monoclinic HfS2Se2Ta (Cm), As_Se (next to 3 Ta), 1 out of 12
functional: r2SCAN+D3(BJ)
density of states within about 0.4 eV of the Fermi level: 0.306 states/eV per atom

stannite-type Cu2S4SnZn
functional: MACE-MPA-0 (machine-learned potential)
volume: 20 Å³/atom
experimental value: Cu2S4SnZn (I-4): volume = 20.02 Å³/atom (293 K, diffraction)

orthorhombic ordered PbSe0.5Te0.5 (Pmmn), F_i (q = 0), cell size N_atoms = 32
functional: HSE06
calculated widest gap near the Fermi level: 0.547 eV
calculated gap between filled and empty levels: 0.000 eV
experimental value: undoped PbSe0.5Te0.5 (alloy, Fm-3m): band gap = 0.3 eV (300 K, optical gap)

tetragonal Al3N4Ti(1 0 0) slab (I4/mmm), slab thickness = 10.3 Å
functional: MEAM (force field)
surface energy: 1.6 J/m2

rhombohedral Fe9HfZr2 (R-3m)
functional: PET-OMat-S (machine-learned potential)
shear modulus (Hill average): 65.24 GPa
Young's modulus (Hill average): 166.5 GPa
elastic constant C11: 215.0 GPa
elastic constant C12: 81.09 GPa
elastic constant C13: 75.24 GPa
elastic constant C33: 223.9 GPa

tetragonal ordered HgS0.5Se0.5(1 1 0) slab (I-42d), slab thickness = 6.4 Å
functional: HISS
calculated band gap: 1.8 eV

MoNbS2Se2, sheet
functional: r²SCAN
remark: doubtful
work function: 5.7 eV

B1 NpS(0 0 1) slab, slab thickness = 8.1 Å
functional: HSE06
work function: 2.1 eV

rhombohedral AlNaO6Sn2 (R3)
functional: r²SCAN
volume: 11 Å³/atom

orthorhombic O5TaV (Pmc21), Vac_O (q = 0) (site 5 of 5), 28-atom supercell, elemental reference states
functional: PBEsol
defect formation energy: 3.1 eV

cubic MgPdZnZr(1 1 0) slab (F-43m), slab thickness = 13.7 Å
functional: HISS
calculated band gap: 0.0 eV

LiRaFeF6 (P312), (11-20) surface, 5.3 Å film
functional: EV93
largest spin moment on one atom: 4.153 μB

monoclinic N9Ta16V2 (Cm), distant pair
functional: HSE06
density of states within about 0.4 eV of the Fermi level: 0.300 states/eV per atom

orthorhombic InNiO3(0 0 1) slab (Pnma), slab thickness = 10.2 Å
functional: PBEsol
calculated band gap: 0.0 eV

orthorhombic Al3PtTi2(1 0 0) slab (Cmmm), slab thickness = 9.5 Å
functional: PBEsol
surface energy: 2.1 J/m2

HfMoSb (I4/mmm), neutral Mo-on-Hf antisite, 30-atom cell
functional: HSE06
density of states within about 0.4 eV of the Fermi level: 0.309 states/eV per atom

cubic B6Co4O13 (I-43m), Bi_Co, 1 out of 8
functional: r²SCAN
remark: not the ground state
net spin moment of the cell: 20 μB
largest spin moment on one atom: 2.569 μB

monoclinic ordered MoS1.5Te0.5 (Cm)
functional: rev-vdW-DF2
volume: 20 Å³/atom

monoclinic As2Rb3 (C2/c)
functional: HSE06
density of states within about 0.4 eV of the Fermi level: 0.757 states/eV per atom

monoclinic CrF5Mn (C2/c)
functional: r²SCAN
lattice constant a: 8.598 Å
lattice constant b: 6.280 Å
lattice constant c: 7.366 Å
β of the conventional cell: 115.5 °
experimental value: a = 8.586, b = 6.291, c = 7.381 Å (structure determination, on the paper's own axes)

hexagonal AsAuSr(11-20) slab (P-6m2), slab thickness = 4.4 Å
functional: HSE06
remark: doubtful: it includes the strain energy of another functional's geometry
surface energy: 0.8 J/m2

monoclinic Al5As2P2Sb (Cm), Sn_Al (next to 1 As and 3 P), 1 out of 15
functional: r²SCAN
remark: doubtful
net spin moment of the cell: 0.251 μB
largest spin moment on one atom: 0.043 μB

monoclinic Pb2S2SeSn (Pm), O_i (q = 0), cell size N_atoms = 24
functional: HSE06
calculated widest gap near the Fermi level: 0.903 eV
calculated gap between filled and empty levels: 0.903 eV

tetragonal Mo2NbTi (P4/mmm), Fe_Mo, 1 out of 16
functional: r2SCAN-L
remark: doubtful: it includes the strain energy of another functional's geometry
substitution energy: -0.1 eV